First-principles data

TiSiC2 in R3m, (0001) biaxial strain, ε = +1% / optB88-vdW / volume 12.2 Å³/atom
CuPt-ordered Ga2PAs in R3m, +2.25% biaxial strain in the (0001) plane, other dimensions held / HSE06@PBE / calculated smallest direct gap 1.081 eV; vs experiment: GaP0.5As0.5 (alloy, F-43m): smallest direct gap 2.04 eV (polycrystal, 1e+17 carriers per cm³, 300 K, electroreflectance)
AgAlTe2 in I-42d, -1.5% uniaxial deformation along [100] / DFT-HSE06 / calculated band gap 2.12 eV; vs experiment: unstrained AgAlTe2 (I-42d): band gap 2.3 eV
Al8Te4Se3S in P3m1, (0001) biaxial strain, ε = -2.4% / PBE+D3(BJ) / calculated band gap 0.63 eV
ScCrGa2 in P4/mmm / SCAN (remark: not the ground state; doubtful: it includes the strain energy of another functional's geometry) / formation energy -0.28 eV/atom
Mg2SnSiO6 in R3, +1.2% uniaxial deformation along [0001] / DFT-PBEsol / calculated band gap 3.24 eV
CaBSiN in P4/nmm / DFT-PBEsol / density 3.094 g/cm³ / mean distance to the nearest neighbour 1.849 Å / lattice constant a 3.561 Å / lattice constant c 7.872 Å / mean distance from the Si site to its 8 nearest neighbours 2.373 Å
ε-InSe, (0001) biaxial strain, ε = -2% / CHGNet 0.3.0+D3(BJ) (machine-learned potential) / energy relative to the unstrained cell 2.058 meV/atom / mean in-plane stress, positive in tension -0.628 GPa